Simulation summary

AlIn2P2As (space group Cm), -2% uniaxial strain along [010] | PBE0 | calculated band gap Eg 2.40 eV
Sc3CoB2C2 (space group Imm2) | PET-OMat-S (machine-learned potential) | ΔEf -0.41 eV per atom
stannite ZnCu2GeTe4, +2.4% biaxial strain in the (001) plane, other dimensions held | DFT-LDA | average distance from each atom to its closest neighbor 2.565 Å | distance from copper to the closest atom in its first coordination shell 2.533 Å | distance from copper to the furthest atom in its first coordination sphere 2.533 Å
FeVO4 (space group Cmcm), +0.75% shear strain between [001] and [010] | r2SCAN meta-GGA (remark: not the ground state) | highest spin magnetic moment among all atomic sites 4.127 Bohr magnetons | elastic strain energy 0.142 meV per atom | shearing stress 0.517 GPa [measured: unstrained FeVO4 (P-1): ordered moment 4.51 μB (for Fe, the largest of three sites, along the ellipse's major axis, at 2 K, by neutron diffraction)]
Y3Si6N11 (space group P4bm), at 12 GPa | DFT (PBEsol) | calculated band gap Eg 2.93 eV
LiGeTaO5 (space group C2/c), -1.2% uniaxial strain along [010] | DFT (PBEsol) | calculated band gap Eg 3.79 eV
HfN (space group P63/mmc) | LAK | electronic DOS in a window of about ±0.2 eV centered on the Fermi energy 0.318 states/eV per atom
AlSc2N3 (space group P-3m1), -1.2% uniaxial strain along [0001] | SevenNet-0 (machine-learned potential) | atomic volume 10.4 Å3/atom
Ti2TaNi2PdGe3 (space group Amm2), +1.5% biaxial strain in the (001) plane | vdW-DF (remark: doubtful: the average over energy may be far from the value at the Fermi level itself, and can even change the other way) | electronic DOS in a window of about ±0.2 eV centered on the Fermi energy 0.609 states/eV per atom
IrTiSi2 (space group P21/m) | PET-MAD-S 1.6 (machine-learned potential) | atomic volume 14.1 Å3/atom
ordered Mg0.25Cd0.25Zn0.5O (space group P3m1), +0.75% biaxial strain in the (0001) plane | PBE+D3(BJ) | calculated minimum vertical band gap 0.525 eV
cubic perovskite caesium lead fluoride, +0.75% uniaxial strain along [001] | DFT (PBEsol) | electron effective mass 0.41 m_e
Zr2InS3 (space group P-3m1) | DFT (PBE) | atomic volume 22.1 Å3/atom
Cs2CdHgH6 (space group Fm-3m) | LDA (VWN) | electronic DOS in a window of about ±0.2 eV centered on the Fermi energy 0.140 states/eV per atom
Sn2SiGe3 (space group Imm2), +1% biaxial strain in the (001) plane | rSCAN | electronic DOS in a window of about ±0.2 eV centered on the Fermi energy 0.028 states/eV per atom
titanium(IV) carbide (TiC) (space group P-6m2) | DFT (PBEsol) (remark: doubtful: it includes the strain energy of another functional's geometry) | total energy with respect to the NaCl-type structure 703.4 meV per atom